Calculated properties

According to PET-OMat-S (machine-learned potential), TiMoN2 in No. 156 has a mean atomic volume of 12 Å³/atom. According to PBE+U, Eu2CoC4 in No. 72 has a mean atomic volume of 15 Å³/atom. At the PBE+D3(BJ) level, InBNSb in Cm (at 1.5 GPa) shows a mean atomic volume of 17 Å³/atom. At the PET-OMat-S (machine-learned potential) level, 6H-SiC in No. 186 (+1.2% biaxial strain parallel to (11-20)) shows a mean atomic volume of 11 Å³/atom. As measured, unstrained SiC (6-layer polytype, P63mc) has a volume of 10.36 Å³/atom (diffraction). At the PET-OMat-S (machine-learned potential) level, Pb2SnNbO6 in No. 123 (9 GPa) shows a mean atomic volume of 13 Å³/atom. At the GGA-PBE level, La3Tl in No. 221 shows a mean atomic volume of 33 Å³/atom. Experiment gives it a volume of 32.39 Å³/atom (diffraction). According to PET-MAD-S 1.6 (machine-learned potential), HfZrN2 in Fdd2 has a mean atomic volume of 12 Å³/atom. According to GGA-PBE, AuScSe2 in P3m1 (remark: doubtful: it relaxed to a cell whose proportions differ from the given one's by over 8%) has a mean atomic volume of 28 Å³/atom. According to GGA-PBEsol, GaVCGe in No. 156 (remark: doubtful) has a mean atomic volume of 15 Å³/atom. At the PBE+U level, Gd2Fe17C3 in No. 166 shows a mean atomic volume of 12 Å³/atom. At the GGA-PBE level, YSc2Al2N5 in No. 160 (+1.5% biaxial strain parallel to (10-10)) shows a mean atomic volume of 11 Å³/atom. At the GGA-PBEsol level, ordered Mg0.75Cd0.25O in No. 8 shows a mean atomic volume of 12 Å³/atom. At the GGA-PBE level, ordered Mg0.5Cd0.5S in No. 156 shows a mean atomic volume of 25 Å³/atom. At the r²SCAN level, 2H-GeC shows a mean atomic volume of 12 Å³/atom. According to GGA-PBE, CoPtNi2 in No. 160 has a mean atomic volume of 12 Å³/atom. According to PET-OMat-S (machine-learned potential), LaZnFeO4 in No. 160 has a mean atomic volume of 14 Å³/atom.